Calculations on zinc blende cadmium telluride (ε$_{biax}$ = +0.75% in the (111) plane) with r²SCAN+D3(BJ) yield a volume of 35 Å³ per atom. In experiments on unstrained CdTe (F-43m), the volume is 34.01 Å³/atom (diffraction).